CoZr4 (010) (No. 72), 6.3 Å thin film | HSE06 | work function: 3.65 eV
Bi2Te2Se (100) (No. 11), 12.3 Å thin film | HSE06 | ionization potential: 5.36 eV
gallium phosphide (001) (No. 136), 7.7 Å thin film | r2SCAN | electron affinity: 3.98 eV [measured: GaP (F-43m): electron affinity 3.8 eV]
Hf2ZrTiO8 (P-42m), neutral Hf vacancy, 24-atom cell, from the pure elements | LAK (remark: doubtful: it includes the strain energy of another functional's geometry) | defect formation enthalpy ΔH_f: 17.88 eV
ZrHf2C2 (No. 166) | HISS | DOS near E_F (about ±0.4 eV): 0.384 states/eV per atom
LiZnBO3 (P-1), Si substituting for B (site 2 of 2), 1 in 8 | r2SCAN | computed width of the largest electronic gap close to E_F: 3.757 eV | computed energy of the lowest unoccupied state relative to the highest occupied state: 0.000 eV
AlInPAs (010) (No. 8), 8.2 Å thin film | PBEsol | electron affinity: 4.14 eV
PtZrSe4 (No. 12), sheet, 1L nanosheet | r2SCAN+D3(BJ) | computed minimum direct band gap: 0.925 eV
imiterite (HgAg2S2) (No. 14) | PBEsol+D3(BJ) (remark: doubtful: it includes the strain energy of another functional's geometry) | formation energy per atom: -0.15 eV/atom
Al4PbTi11O2 (No. 99), pair in the middle configuration | PBEsol | E_int of the pair (< 0 for attraction): 0.037 eV
Ga6P4SbAs (No. 21), neutral phosphorus-on-gallium antisite defect (P_{Ga}) (next to 4 P), supercell of 48 atoms | GW (G0W0 from r2SCAN) | computed width of the largest electronic gap close to E_F: 0.579 eV | computed energy of the lowest unoccupied state relative to the highest occupied state: 0.579 eV
double perovskite OsScCa2O6 | PBEsol (remark: not the ground state) | computed energy gap: 0.00 eV
PdNaKS2 (010) (No. 36), 22.0 Å thin film | PET-OMat-S (machine-learned potential) | surface energy per unit area: 0.47 J/m2
LaAu2GaSi (P4/nmm), (100) surface, 10.8 Å film | WC (remark: doubtful: it includes the strain energy of another functional's geometry) | surface energy per unit area: 1.24 J/m2
GaAlHgSe2Te2 (No. 5) | HSE06 | lattice parameter a: 8.383 Å | lattice constant b: 11.33 Å | lattice constant c: 6.002 Å | ρ: 5.685 g/cc | mean nearest-neighbour distance: 2.521 Å | average distance d_avg from Ga to the 4 nearest atoms: 2.531 Å
In7Ni3 (No. 229), lead at the indium position (Pb_{In}) (4-fold site), 1 of 28 replaced | HSE06 | DOS near E_F (about ±0.4 eV): 0.203 states/eV per atom
CaFe4Sb12 (Im-3) | LDA | DOS near E_F (about ±0.4 eV): 0.745 states/eV per atom | spin polarisation of the electronic states near the Fermi level: -46.09 % | largest local magnetic moment (spin contribution): 0.541 Bohr magnetons
A15 niobium-germanium, scandium at the germanium position (Sc_{Ge}), 1 of 8 replaced | HISS | DOS near E_F (about ±0.4 eV): 0.725 states/eV per atom
Ge5Si9C2 (No. 25), neutral copper interstitial (Cu_{i}), supercell of 32 atoms | r2SCAN | DOS near E_F (about ±0.4 eV): 0.112 states/eV per atom
ScPtIn2 (Cmcm), (001) surface, 11.4 Å film | PET-MAD-S 1.6 (machine-learned potential) | surface energy per unit area: 1.18 J/m2
CoIr2Ti4 (10-11) (No. 166), 10.9 Å thin film | HISS (remark: doubtful) | work function: 3.38 eV
Al3InPAs3 (No. 25), magnesium at the aluminum position (Mg_{Al}) (site 3 of 3), 1 of 12 replaced | r2SCAN | substitution energy: 0.90 eV
matlockite-type BaFI (No. 129), oxygen at the fluorine position (O_{F}), 1 of 8 replaced | PBEsol (remark: doubtful: the moment doesn't fit the electron count, so bands are partly filled on this k-mesh) | total spin moment m_s of the cell: 0.896 Bohr magnetons | largest local magnetic moment (spin contribution): 0.302 Bohr magnetons
Cu2SrAsSb (No. 129), bismuth at the antimony position (Bi_{Sb}), 1 of 8 replaced | vdW-DF-C09 | DOS near E_F (about ±0.4 eV): 0.349 states/eV per atom
CuTa (No. 129) | r2SCAN+SOC | DOS near E_F (about ±0.2 eV): 0.734 states/eV per atom | average Fermi velocity: 4.521 10⁵ m/s
SrRuNiSi2 (I-4m2), (100) surface, 4.0 Å film | HISS+SOC (remark: doubtful: it includes the strain energy of another functional's geometry) | surface energy per unit area: 1.60 J/m2
strontium disulfide (No. 15) | HSE06 | computed energy gap: 2.53 eV [measured: SrS2 (C2/c): band gap 2.47 eV (nanostructure, diffuse reflectance)]
Ir2MgO6 (001) (No. 136), 4.6 Å thin film | HSE06 (remark: doubtful: it includes the strain energy of another functional's geometry) | surface energy per unit area: 3.22 J/m2
Pd3Rh (No. 139) | HSE12s | computed energy gap: 0.00 eV
Ga3Ir2Ti3 (No. 189), neutral titanium-on-gallium antisite defect (Ti_{Ga}), supercell of 24 atoms | r2SCAN | DOS near E_F (about ±0.4 eV): 0.603 states/eV per atom
Al6Rh5Ir (No. 12), gallium at the aluminum position (Ga_{Al}) (next to 2 Ir and 6 Rh), 1 of 18 replaced | r2SCAN | substitution energy: 0.97 eV
Hf2Zn3 (Cmcm) | r2SCAN+SOC | DOS near E_F (about ±0.2 eV): 0.674 states/eV per atom